Benchmark for C20H16 (P-1)

Volume. In the lab it is 9.36 Å³/atom (143 K, diffraction). Calculations give 8.87 Å³/atom with r2SCAN+rVV10 and 9.186 Å³/atom with HSE06+D3.